cubic PbZrSr₂O₆ in Fm-3m, no. 225
functional: GGA-PBEsol
remark: without LO-TO splitting
highest phonon wavenumber at q = 0 (without LO–TO splitting): 797 cm⁻¹

SrTiO3 in P4mm, at 15 GPa
functional: GGA-PBEsol
remark: without LO-TO splitting
highest phonon wavenumber at q = 0 (without LO–TO splitting): 622 cm⁻¹
lab value: SrTiO3 (cubic perovskite, Pm-3m) at ambient pressure: highest zone-centre phonon = 544 cm⁻¹ (single crystal, 300 K, infrared ellipsometry)

CoNiGeSi in Pm
functional: MACE-MPA-0 (machine-learned potential)
remark: without LO-TO splitting
highest phonon wavenumber at q = 0 (without LO–TO splitting): 368 cm⁻¹

tetragonal NbTiSr₂O₆ in P4/mmm, no. 123
functional: DFT-LDA
remark: without LO-TO splitting
highest phonon wavenumber at q = 0 (without LO–TO splitting): 779 cm⁻¹